formula & symmetry & case & experiment & method & remark & result \\
\hline
YMnSiN & P4/nmm & (100) surface plane, slab thickness = 7.2 Å & - & vdW-DF2 & doubtful: it includes the strain energy of another functional's geometry & specific surface energy 1.49 J/m² \\
Er$_2$O$_2$Se (erbium oxyselenide) & P$\bar{3}$m1 & - & - & HSE06 hybrid DFT & doubtful: the run may have ended in a false, metastable or unconverged electronic or spin state & electronic density of states near the Fermi level (within about 0.2 eV) 1.366 states/eV per atom; spin polarisation near the Fermi level -99.96 %; max. atomic spin moment m$_s$ 2.901 μB \\
B8 barium oxide & - & (11$\bar{2}$0) surface plane, slab thickness = 11.2 Å & bulk BaO (rocksalt, Fm-3m): band gap 4.0 eV & HSEsol & - & computed bandgap 2.16 eV \\
barium gadolinium gold selenide BaGdAuSe$_3$ & Cmcm & neutral Au vacancy (V$_{\mathrm{Au}}$), 36-atom supercell, elemental reference states & - & optPBE-vdW & doubtful: it includes the strain energy of another functional's geometry & formation energy 0.22 eV \\
NiAlNO & P4/nmm & (101) surface, 15.6 Å film & - & r2SCAN meta-GGA & - & mean nearest-neighbour distance 1.866 angstrom; slab thickness d between the centres of the outermost atoms 13.69 angstrom; shortest interatomic contact 1.830 angstrom \\
Ta-Cu-Ga compound Ta$_4$CuGa & P4/mcc & neutral Cu antisite on the Ga site (Cu$_{\mathrm{Ga}}$), 24-atom supercell & - & r2SCAN meta-GGA & - & mean radial displacement of the defect's first coordination shell (positive outward) -0.034 angstrom; maximum atomic displacement in the host lattice 0.040 angstrom \\
Y-Ru-Ni compound Y$_5$Ru$_4$Ni & P4/mmm & (110) surface plane, slab thickness = 9.5 Å & - & r2SCAN+rVV10 & - & workfunction 3.66 eV \\
BaCoNiP2 & I-4m2 & (100) surface, 5.7 Å film & - & GGA-PBEsol & - & specific surface energy 1.13 J/m² \\
Mn4Si2Y & #65 & - & - & GGA-PBEsol & - & electronic density of states near the Fermi level (within about 0.4 eV) 0.674 states/eV per atom \\
ZrNi6Si4 & P-6m2 & Ga substituting for Si (6-fold site), 1 in 12 & - & BEEF-vdW & - & electronic density of states near the Fermi level (within about 0.4 eV) 0.529 states/eV per atom \\
Zr-Pd-Al compound Zr$_2$PdAl$_3$ & P6$_3$/mmc & (10$\bar{1}$0) surface plane, slab thickness = 9.2 Å & - & EAM (force field) & - & specific surface energy 1.25 J/m² \\
zinc-blende InP & F-43m & - & shear modulus 33 GPa, Young's modulus 86 GPa, C11 102.2 GPa (zinc blende, 300 K), C12 57.6 GPa (single crystal, 298 K), C44 46 GPa (single crystal, 298 K), Poisson's ratio 0.292 (isotropic average of measured elastic constants) & MACE-MPA-0 (machine-learned potential) & - & polycrystalline shear modulus in the Voigt-Reuss-Hill approximation 28.54 GPa; VRH-averaged elastic modulus E 75.22 GPa; C11 92.91 GPa; C12 56.73 GPa; C44 38.74 GPa; VRH Poisson's ratio 0.318 \\